DFT results

| formula | symmetry | functional | remark | result | expt. |
|---|---|---|---|---|---|
| CaNiIr | Imma | r2SCAN meta-GGA | - | highest magnetic moment on any atom 0.15 Bohr magnetons; volume magnetization μ0M 0.05 T; Fermi-level spin polarization magnitude 7 % | - |
| hexagonal Mn₅Ge₃C | P6₃/mcm | r2SCAN meta-GGA | - | highest magnetic moment on any atom 2.77 Bohr magnetons; volume magnetization μ0M 1.38 T; Fermi-level spin polarization magnitude 7 % | - |
| Sr2PbO4-type Mn₂GeO₄ | - | r²SCAN+U+rVV10 | - | highest magnetic moment on any atom 4.17 Bohr magnetons; volume magnetization μ0M 0.00 T; ferromagnetic stabilization energy relative to the lowest competing magnetic order -79 meV per magnetic atom | - |
| tetragonal ScFeGa₅ | P4/mmm | r2SCAN meta-GGA | - | highest magnetic moment on any atom 1.98 Bohr magnetons; volume magnetization μ0M 0.00 T; Fermi-level spin polarization magnitude 0.0 %; ferromagnetic stabilization energy relative to the lowest competing magnetic order -202.4 meV per magnetic atom | - |
| Li2CoSiO4 | Pm | r²SCAN+U | - | highest magnetic moment on any atom 2.48 Bohr magnetons; volume magnetization μ0M 0.00 T; ferromagnetic stabilization energy relative to the lowest competing magnetic order -19.9 meV per magnetic atom | - |
| tetragonal ZrVH₄ | P4/mmm | r2SCAN meta-GGA | - | highest magnetic moment on any atom 1.43 Bohr magnetons; volume magnetization μ0M 0.47 T; Fermi-level spin polarization magnitude 1 %; ferromagnetic stabilization energy relative to the lowest competing magnetic order 83 meV per magnetic atom | - |
| double perovskite Ca₂CrReO₆ | - | r2SCAN meta-GGA | - | highest magnetic moment on any atom 2.24 Bohr magnetons; volume magnetization μ0M 0.10 T; Fermi-level spin polarization magnitude 100 %; ferromagnetic stabilization energy relative to the lowest competing magnetic order -107 meV per magnetic atom | - |
| monoclinic TiTaO₄ | C2 | r²SCAN+U | - | highest magnetic moment on any atom 0.68 Bohr magnetons | - |
| trigonal Cu₃Zn(OH)₆Cl₂ | P3̄m1 | r²SCAN+rVV10 | the magnetic order is undecided | highest magnetic moment on any atom 0.70 Bohr magnetons; volume magnetization μ0M 0.18 T; ferromagnetic stabilization energy relative to the lowest competing magnetic order 0.0 meV per magnetic atom | - |
| tetragonal Ti₂Rh | I4/mcm | r2SCAN meta-GGA | - | highest magnetic moment on any atom 0.81 Bohr magnetons; volume magnetization μ0M 0.00 T; Fermi-level spin polarization magnitude 0.0 %; ferromagnetic stabilization energy relative to the lowest competing magnetic order -57 meV per magnetic atom | - |
| CrFeB2 | I41md | r2SCAN meta-GGA | - | highest magnetic moment on any atom 1.89 Bohr magnetons; volume magnetization μ0M 0.00 T; Fermi-level spin polarization magnitude 0.0 %; ferromagnetic stabilization energy relative to the lowest competing magnetic order -8 meV per magnetic atom | - |
| Li3Mn2Sn2 | P4mm | r2SCAN meta-GGA | - | highest magnetic moment on any atom 4.10 Bohr magnetons; volume magnetization μ0M 0.00 T; Fermi-level spin polarization magnitude 0.0 %; ferromagnetic stabilization energy relative to the lowest competing magnetic order -32 meV per magnetic atom | - |
| V5Si3 | P63/mcm | DFT (PBE) | - | highest magnetic moment on any atom 0.25 Bohr magnetons; volume magnetization μ0M 0.09 T; Fermi-level spin polarization magnitude 20 %; ferromagnetic stabilization energy relative to the lowest competing magnetic order 1 meV per magnetic atom | - |
| cubic GdMgPt₂ | Fm3̄m | r2SCAN meta-GGA | - | highest magnetic moment on any atom 7.04 Bohr magnetons; volume magnetization μ0M 1.10 T; Fermi-level spin polarization magnitude 15 %; ferromagnetic stabilization energy relative to the lowest competing magnetic order 3 meV per magnetic atom | - |
| MnRuCl6 | R-3 | r²SCAN+U | - | highest magnetic moment on any atom 4.44 Bohr magnetons; volume magnetization μ0M 0.00 T; ferromagnetic stabilization energy relative to the lowest competing magnetic order -4 meV per magnetic atom | - |
| K17Pb2 | C2/m | r2SCAN meta-GGA | - | highest magnetic moment on any atom 0.14 Bohr magnetons; volume magnetization μ0M 0.00 T; Fermi-level spin polarization magnitude 7 % | - |
| monoclinic CsFeVO₄ | C2 | r²SCAN+U | - | highest magnetic moment on any atom 3.28 Bohr magnetons; volume magnetization μ0M 0.00 T; ferromagnetic stabilization energy relative to the lowest competing magnetic order -5 meV per magnetic atom | - |
| LaMnGe | P4/nmm | DFT (PBE) | - | highest magnetic moment on any atom 3.13 Bohr magnetons; volume magnetization μ0M 0.00 T; Fermi-level spin polarization magnitude 0.0 %; ferromagnetic stabilization energy relative to the lowest competing magnetic order -163 meV per magnetic atom | ordered moment 2.41 μB (for Mn, 280 K, neutron powder diffraction) |
| monoclinic Li₂PdF₅ | C2/c | r2SCAN meta-GGA | - | highest magnetic moment on any atom 0.60 Bohr magnetons; volume magnetization μ0M 0.00 T; ferromagnetic stabilization energy relative to the lowest competing magnetic order -23 meV per magnetic atom | - |
| CsFeO2 | Cc | r²SCAN+U+rVV10 | - | highest magnetic moment on any atom 3.66 Bohr magnetons; volume magnetization μ0M 0.00 T; ferromagnetic stabilization energy relative to the lowest competing magnetic order -350 meV per magnetic atom | CsFeO2 (Pbca): ordered moment 3.9 μB (for Fe, neutron powder diffraction) |
| tetragonal CsMnF₄ | P4/mmm | r²SCAN+U | - | highest magnetic moment on any atom 3.26 Bohr magnetons; volume magnetization μ0M 0.00 T; ferromagnetic stabilization energy relative to the lowest competing magnetic order -6 meV per magnetic atom | CsMnF4 (phase not stated): ordered moment 4.04 μB (powder, for Mn, neutron diffraction) |
| triclinic EuBe₂(BO₃)₂ | P1̄ | r2SCAN meta-GGA | the magnetic order is undecided | highest magnetic moment on any atom 6.79 Bohr magnetons; volume magnetization μ0M 0.72 T; ferromagnetic stabilization energy relative to the lowest competing magnetic order 0.0 meV per magnetic atom | - |
| tetragonal MgV₃O₄ | P4/mmm | r²SCAN+U | - | highest magnetic moment on any atom 2.19 Bohr magnetons; volume magnetization μ0M 0.00 T; ferromagnetic stabilization energy relative to the lowest competing magnetic order -287 meV per magnetic atom | - |
| tetragonal CeCu₂Si₂ | I4/mmm | r2SCAN meta-GGA | - | highest magnetic moment on any atom 0.80 Bohr magnetons; volume magnetization μ0M 0.00 T; Fermi-level spin polarization magnitude 0.0 %; ferromagnetic stabilization energy relative to the lowest competing magnetic order -7 meV per magnetic atom | ordered moment 0.1 μB (ThCr2Si2 type, for Ce, incommensurate spin-density-wave order, neutron diffraction) |